1. CaYIr4 [P-6m2]: r²SCAN volume 17.7 Å³ per atom
2. nickel tantalate [P321]: r2SCAN+U volume 11.2 Å³ per atom [measured: NiTa2O6 (P42/mnm): volume 11.33 Å³/atom (diffraction)]
3. Zn3GaAl4 [R-3m]: GGA-PBEsol volume 15.6 Å³ per atom
4. BaNiP2 [Pmma]: r²SCAN volume 24.0 Å³ per atom